Q: What does DFT (r2SCAN) give for SnAg₃ in No. 221?
A: The formation energy from the elements is 0.0 eV/atom.
As measured, SnAg3 (Pmmn) has a formation enthalpy of -18.8 kJ/mol (extrapolated from measurements at 327 to 427 K, at 298 K, by electromotive force measurements).

Task: estimate the r2SCAN shifted to the HSE06 gap result for Bi₂GdO₄Cl in No. 123.
Answer: calculated absorption onset relative to the band gap 0.83 eV, threshold energy for direct absorption of 10 per micrometer 4.77 eV, coefficient of direct absorption for 589 nm light 0.00 per μm and η_max of an ideal 0.5 μm thick solar cell (direct transitions only) 2.2 %